{"formula": "P2 Ru2 Ti1", "sg": "I4/mmm", "case": "lattice parameters set to ScRu2P2 values", "xc": "GGA-PBEsol", "out-of-plane (c-axis) ρλ product [10⁻¹⁶ Ω m²]": 9.654}
{"formula": "Al1 Ru1 Ti2", "sg": "Immm", "xc": "MS2", "heat of formation [eV/atom]": -0.50}
{"formula": "Mg6Tl2N", "sg": "Fm-3m", "xc": "PET-OMAD-S (machine-learned potential)", "heat of formation [eV/atom]": -0.28}
{"formula": "Ga1 Se2 Y3", "sg": "Immm", "case": "under biaxial strain of -2% in the (001) plane", "xc": "r²SCAN", "remark": "without LO-TO splitting", "highest Γ-point phonon frequency [1/cm]": 214}
{"formula": "rock-salt ScS", "sg": "Fm-3m", "lab value": "volume = 17.23 Å³/atom (diffraction)", "xc": "AM05", "volume [Å³ per atom]": 17.1}
{"formula": "Hf6W3Pd2Au", "sg": "Cmmm", "xc": "PET-MAD-S 1.6 (machine-learned potential)", "heat of formation [eV/atom]": -0.33}
{"formula": "Cu2IrMg", "sg": "P4/mmm", "xc": "GGA-PBEsol", "elastic constant C13 [GPa]": 149.6, "elastic constant C33 [GPa]": 201.6, "elastic constant C44 [GPa]": 117.0, "Hill-averaged Poisson ratio": 0.325, "polycrystalline P-wave velocity [km/s]": 4.807, "polycrystalline shear wave velocity [km/s]": 2.450}
{"formula": "KNaZn2P2", "sg": "P-3m1", "xc": "DD-PBE0", "calculated band gap [eV]": 1.72}
{"formula": "Zr4PdAu", "sg": "P4/mmm", "xc": "r²SCAN", "out-of-plane (c-axis) ρλ product [10⁻¹⁶ Ω m²]": 31.63}
{"formula": "Sn2 Ti6 Zn1", "sg": "P-62m", "xc": "HSE12s", "volume [Å³ per atom]": 17.8}
{"formula": "Ag1 Al4 Co4 Cu1", "sg": "Pm", "xc": "PET-OMat-S (machine-learned potential)", "G_VRH [GPa]": 52.12, "VRH-averaged elastic modulus E [GPa]": 137.9, "frequency of the highest optical mode at Γ in the computed cell [1/cm]": 399.6, "energy of mixing ΔE_mix (reference states: Co2AgAl2 and Co2CuAl2, both in space group R3m) [meV per atom]": 2.089, "Hill-averaged Poisson ratio": 0.323, "polycrystalline P-wave velocity [km/s]": 5.507}
{"formula": "Sn2Sb2STe4", "sg": "P-3m1", "xc": "r2SCAN+rVV10", "volume [Å³ per atom]": 30.6}